First-principles data

TiO2 (Fd-3m) | LDA | average volume per atom 23.6 Å3/atom; vs observed: TiO2 (P42/mnm): volume = 10.39 Å³/atom (diffraction)
Ba2RuZnO6 (Fm-3m), uniaxially strained by +2% along [111], zero transverse strain | GGA-PBEsol (remark: not the ground state) | magnetic moment per atom 0.20 μ_B/atom
tetragonal YSi2 | GGA-PBEsol | density of states within about 0.2 eV of the Fermi energy 0.409 states/eV per atom | Drude plasma energy ħω_p averaged over directions 5.384 eV | basal-plane Drude plasma energy ħω_p 4.866 eV | unscreened plasma frequency along c 6.292 eV | orientationally averaged ρλ figure of merit 12.28 10⁻¹⁶ Ω m² | ρ_0λ within the basal plane 13.82 10⁻¹⁶ Ω m²
CaMoO4 (P2/c) | HSE | calculated smallest direct gap 4.542 eV; vs observed: CaMoO4 (I41/a): band gap = 4.76 eV (single crystal, optical absorption edge)